First-principles data

CoCr2O4 (F-43m, no. 216), biaxial ε_∥ = -2.25%, (111) plane
functional: SCAN
calculated band gap: 1.76 eV
experimental value: unstrained CoCr2O4 (Fd-3m): band gap = 2.5 eV (single crystal, 10 K, optical conductivity onset from reflectivity)

RbAu4In6 (P-6m2)
functional: PBEsol
energy of formation: -0.28 eV/atom

Ca2TiGeN4 (I-4), -1% uniaxial strain along [100]
functional: PET-OMAD-S+D3(BJ) (machine-learned potential)
volume: 12.8 Å³/atom

La2PbSnO6 (R-3, no. 148)
functional: r²SCAN+rVV10
remark: without LO-TO splitting
top optical phonon: 619 cm-1

CdSn5Se6 (Cmm2, no. 35)
functional: LDA
energy of formation: -0.24 eV/atom

ScYAl2O6 (Fm-3m, no. 225)
functional: MACE-MPA-0 (machine-learned potential)
energy of formation: -3.17 eV/atom

ordered Ta0.5Nb0.5P (Imm2, no. 44), +4.5% [010] uniaxial strain
functional: MACE-MPA-0+D3(BJ) (machine-learned potential)
volume: 15.3 Å³/atom

beta-InSe
functional: PBEsol+D3(BJ)
shear modulus (Hill average): 18.58 GPa
Young's modulus (Hill average): 48.15 GPa
energy relative to the P-6m2 structure: 3.72 meV/atom

La2ZrTiO7 (Cmc21), +2% uniaxial strain along [100], other dimensions held
functional: PBEsol
mean distance to the nearest neighbour: 2.048 Å
shortest distance from Ti to its first shell of neighbours: 1.784 Å
longest distance from Ti to its first shell of neighbours: 2.180 Å

ordered GeHf0.5Ti0.5O3 (I4mm, no. 107)
functional: PBEsol
mean electron mass: 0.44 m_e

ordered In0.75Al0.25As (Cm, no. 8), Cm configuration, 46% heteroatomic pairs
functional: PET-OMAD-S (machine-learned potential)
volume: 26.8 Å³/atom

MgCdZn4O6 (Cm)
functional: PBE
volume: 13.1 Å³/atom

Ta2VC3 (P-3m1, no. 164), -0.8% [0001] uniaxial strain
functional: PBE
density of states within about 0.2 eV of the Fermi level: 0.407 states/eV per atom
energy relative to the unstrained cell: 0.919 meV/atom
uniaxial stress, positive in tension: -3.515 GPa

Sr3Co8C6 (Fmmm)
functional: PBE
energy of formation: 0.17 eV/atom

Zn6SSe5 (Cm, no. 8)
functional: optB88-vdW
hole mass (harmonic mean over directions): 0.245 m_e

Fe2PCl (P-4m2, no. 115)
functional: PET-OMat-S (machine-learned potential)
volume: 15.2 Å³/atom